First-principles data

AM05 gives RuCu4Al10 in R-3m an average DOS within approximately ±0.4 eV of the Fermi level of 0.340 states/eV per atom.
DFT (PBEsol) predicts that the magnesium titanium chloride MgTiCl3 in Cmcm (remark: doubtful: it includes the strain energy of another functional's geometry) has an E_form of -1.03 eV per atom.
Tersoff (force field) predicts that ordered Ge0.4Si0.6 in C2/m (-2% biaxial strain in the (001) plane) has a mean atomic volume of 20.5 Å^3/atom.
DFT (r2SCAN) gives nickel a mean atomic volume of 10.6 Å^3/atom. When it is measured, the volume is 10.94 Å³/atom (diffraction).
HSE06@PBE gives a two-dimensional (2D) nanosheet of diantimony tritelluride (+1.6% uniaxial strain along a shortest lattice vector) a calculated band gap Eg of 0.96 eV.
DFT (r2SCAN) predicts that ordered Ge1.5Si1.5N4 in R3 (remark: doubtful: it includes the strain energy of another functional's geometry) has an E_form of -0.66 eV per atom.
rigid-ion Morse (force field) predicts that ordered Si0.75Ge0.25O2 in R-3 has a mean atomic volume of 8.2 Å^3/atom.
PET-OMat-S (machine-learned potential) gives IrGa3 intermetallic in P42/mnm an E_form of -0.36 eV per atom. Experimentally, it has a formation enthalpy of -165 kJ/mol (298 K, direct synthesis calorimetry).
DFT (r2SCAN) predicts that Sn6C5Ge in P3m1 (at 4.5 GPa) has an average DOS within approximately ±0.4 eV of the Fermi level of 0.167 states/eV per atom.
rev-vdW-DF2 gives Ge2 In1 Sb1 Te5 in P3m1 (-1.5% uniaxial strain along [1-100]) an energy difference ΔE with respect to the unstrained lattice of 1.006 meV/atom and a uniaxial normal stress (compression negative) of -0.682 GPa.
optB88-vdW gives S1 Se1 W1 in P-3m1 (remark: doubtful: it includes the strain energy of another functional's geometry) an energy per atom referenced to the P-6m2-ordered phase with 0% unlike pairs of -0.738 meV/atom.
SevenNet-l3i5 (machine-learned potential) gives the molybdenum titanium chromium nitride MoTi2Cr2N5 in R3m a mean atomic volume of 9.3 Å^3/atom.